Within DFT-PBEsol, 3C-gallium(III) phosphide (+1.5% equibiaxial strain in (001)) is found to have a volume per atom of 20.4 Å^3/atom. In experiments on unstrained GaP (F-43m), the volume is 20.24 Å³/atom (diffraction).

Within Stillinger-Weber (force field), sphalerite zinc(II) selenide (+0.75% equibiaxial strain in (001)) is found to have a strain energy Es of 0.739 meV/atom and an average in-plane stress (tensile positive) of 0.698 GPa.

Within PET-OMAD-S (machine-learned potential), ordered Ba₀.₅Sr₀.₅F₂ [P4/mmm] is found to have a volume per atom of 17.6 Å^3/atom.

AlBAs₂ [R3m] was studied in PBEsol on HSE06 bands with spin–orbit coupling, where its isotropically averaged electron mobility μe at 300 K equals 388.5 cm2/V·s, its basal-plane component of the electron mobility tensor at 300 K equals 355.8 cm2/V·s, its mobility of electrons parallel to the c axis at T = 300 K equals 454.0 cm2/V·s, its average electron mobility μe parallel to the strain plane at 300 K equals 355.8 cm2/V·s, its electron mobility μe normal to the strain plane at 300 K equals 454.0 cm2/V·s and its Tr(μh)/3 at T = 300 K equals 632.4 cm2/V·s.

wurtzite magnesium selenide [P6₃mc] (-1% equibiaxial strain in (0001)) was studied in DFT-PBEsol, where its lowest ω_opt(Γ) (< 0 if imaginary) equals 51.76 cm-1, its lattice thermal conductivity (κxx + κyy + κzz)/3 at 300 K equals 16.08 W/mK, its in-plane (⊥ c) lattice thermal conductivity at 300 K equals 15.22 W/mK, its c-axis lattice thermal conductivity at 300 K equals 17.79 W/mK and its mean κ_lat of the monoisotopic crystal at T = 300 K equals 17.13 W/mK.

Within MEAM (force field), rock-salt NbC [Fm-3m] (at 5 GPa) is found to have a volume per atom of 11.7 Å^3/atom. When NbC (Fm-3m) at ambient pressure is measured, the volume is 11.16 Å³/atom (diffraction).

Within PET-OMat-S (machine-learned potential), layered LiRhO₂ [R3̄m] (+1.6% uniaxial deformation along [112̄0]) is found to have a volume per atom of 9.7 Å^3/atom.

Within MACE-MPA-0 (machine-learned potential), 2H-silicon carbide (+1.6% equibiaxial strain in (112̄0)) is found to have a strain energy Es of 8.769 meV/atom and an average in-plane stress (tensile positive) of 8.116 GPa.